Benchmark for L12 PuPd3 (Pm-3m)

Volume
- calculated, r²SCAN: 17.16 Å³/atom
- calculated, MACE-MPA-0 (machine-learned potential): 17.93 Å³/atom
- calculated, PBEsol: 16.45 Å³/atom
- expt.: 17.29 Å³/atom (diffraction)

Band gap
- calculated, PBEsol: 0.00 eV
- calculated, OFR2: 0.00 eV
- calculated, r²SCAN: 0.00 eV
- calculated, vdW-DF-cx: 0.00 eV
- calculated, MS0: 0.00 eV
- expt.: 0 eV (AuCu3 type, a metal, no gap)

Lattice constant a
- calculated, PBEsol: 4.037 Å
- expt.: 4.102 Å (AuCu3 type)
- expt.: 4.077 Å (diffraction)